crystal & space group & functional & result & experiment \\
\hline
LuScSiO$_{5}$ & C2/c, monoclinic & HSE06 & calculated min. direct gap 6.63 eV & - \\
CaPtO3 & Cmcm & HSE06 & calculated min. direct gap 3.21 eV & - \\
ZnIn$_{2}$GeN$_{4}$ & I-42m, tetragonal & HSE06 & calculated min. direct gap 1.54 eV; calculated E$_{g}$ (with SOC) 1.53 eV & - \\
SnGeTe$_{2}$ & Pm, monoclinic & r²SCANh & calculated min. direct gap 0.49 eV; calculated E$_{g}$ (with SOC) 0.37 eV; mass density 5.98 g/cc; energy relative to the most stable decomposition products 39 meV atom⁻¹ & - \\
MgZrN2 & I41/amd & HSE06+D3 & calculated min. direct gap 1.54 eV; calculated E$_{g}$ (with SOC) 1.51 eV; mass density 5.43 g/cc; energy relative to the most stable decomposition products -107 meV atom⁻¹ & - \\
Ba$_{3}$Ta$_{2}$O$_{8}$ & R-3m, rhombohedral & HSE06 & calculated min. direct gap 6.11 eV & - \\
BaBi2O6 & P-31m & r2SCAN & calculated min. direct gap 2.00 eV & optical gap 1.93 eV (diffuse reflectance) \\
Ra2BiFeS5 & Pnma & HSE06 & calculated min. direct gap 2.35 eV; calculated E$_{g}$ (with SOC) 2.23 eV & - \\
InGa2AlO6 & P-1 & HSE06 & calculated min. direct gap 4.17 eV; mass density 5.66 g/cc; energy relative to the most stable decomposition products 40 meV atom⁻¹ & - \\
LiCa$_{3}$RuO$_{6}$ & R-3c, rhombohedral & HSE06 & calculated min. direct gap 2.85 eV & - \\
Na$_{2}$CdSnS$_{4}$ & I-4, tetragonal & HSE06 & calculated min. direct gap 3.07 eV; calculated E$_{g}$ (with SOC) 3.06 eV; mass density 3.11 g/cc; energy relative to the most stable decomposition products 0 meV atom⁻¹ & - \\
Ga$_{2}$GeTe & I-42d, tetragonal & HSE06 & calculated min. direct gap 1.12 eV; calculated E$_{g}$ (with SOC) 0.93 eV & - \\
MgCN$_{3}$H$_{3}$ & P6$_{3}$/m, hexagonal & HSE06 & calculated min. direct gap 5.94 eV; mass density 2.13 g/cc; energy relative to the most stable decomposition products 13 meV atom⁻¹ & - \\
Y2(CN2)3 & R-3c & HSE06 & calculated min. direct gap 5.31 eV & - \\
Ni2Ge3O8 & C2/m & HSE06 & calculated min. direct gap 4.24 eV; mass density 5.80 g/cc; energy relative to the most stable decomposition products 67 meV atom⁻¹ & - \\
CaCO$_{3}$ & P-1, triclinic & HSE06 & calculated min. direct gap 7.05 eV & - \\
Sr$_{3}$Al$_{2}$O$_{6}$ & R3, rhombohedral & HSE06 & calculated min. direct gap 5.15 eV; calculated E$_{g}$ (with SOC) 5.06 eV & Sr3Al2O6 (Pa-3): band gap 6.3 eV \\
tetragonal NaNbO$_{3}$ & P4/mbm, tetragonal & HSE06 & calculated min. direct gap 3.34 eV & NaNbO3 (Pbcm): smallest direct gap 4.45 eV (295 K, spectroscopic ellipsometry) \\
CoB & Pnma, orthorhombic & HSE06 & calculated min. direct gap 0.11 eV & - \\
K$_{5}$CuSb$_{2}$ & R-3m, rhombohedral & HSE06 & calculated min. direct gap 1.66 eV & - \\
α-AgGaO$_{2}$ & - & HSE06 & calculated min. direct gap 3.45 eV; mass density 7.23 g/cc; energy relative to the most stable decomposition products -36 meV atom⁻¹ & AgGaO2 (Pna21): band gap 2.2 eV (powder) \\
MgCdSe$_{2}$ & I-42d, tetragonal & HSE06 & calculated min. direct gap 2.57 eV; calculated E$_{g}$ (with SOC) 2.44 eV & - \\
ZrTe$_{4}$ & P2$_{1}$/m, monoclinic & HSE06 & calculated min. direct gap 0.71 eV; calculated E$_{g}$ (with SOC) 0.47 eV & - \\
Ca2AgGaTe4 & I-42m & HSE06 & calculated min. direct gap 2.23 eV & - \\